DFT results

* B8 FeO (P6$_3$/mmc), +1.5% uniaxial strain along [11-20]: LDA calculated VBM–CBM gap 0.00 eV
* IrPtCu$_9$Al (Imm2), -4.5% biaxial strain in the (001) plane: PW91 calculated VBM–CBM gap 0.00 eV
* CdHgZnSe3 (P3m1): HSE03 (remark: doubtful: differences from other cells or methods may come from unequal k-meshes, smearings or other settings) calculated VBM–CBM gap 0.74 eV
* HfTiS$_4$ (Pc): PBEsol calculated VBM–CBM gap 0.31 eV
* NaMnAs (P4/nmm): r2SCANh calculated VBM–CBM gap 1.61 eV
* CsCaH3 (Pm-3m), +2% biaxial strain in the (111) plane: GW (G₀W₀@PBE) calculated VBM–CBM gap 5.36 eV
* InGaSSe, 2D slab, -0.5% biaxial strain in its plane: MS2 calculated VBM–CBM gap 1.73 eV
* MoSTe (Pm): PBE calculated VBM–CBM gap 0.39 eV
* GePb$_3$C$_4$ (R3m): SCAN calculated VBM–CBM gap 0.00 eV
* SnPb$_3$ (P3m1): PBE calculated VBM–CBM gap 0.00 eV
* delafossite CuAlO2 (R-3m): LDA calculated VBM–CBM gap 0.39 eV
* Ba2ZrTiO6 (P4/mmm): HSEsol calculated VBM–CBM gap 3.75 eV; vs lab value: Ba2ZrTiO6 (alloy, Pm-3m): band gap 3.3 eV (diffuse reflectance)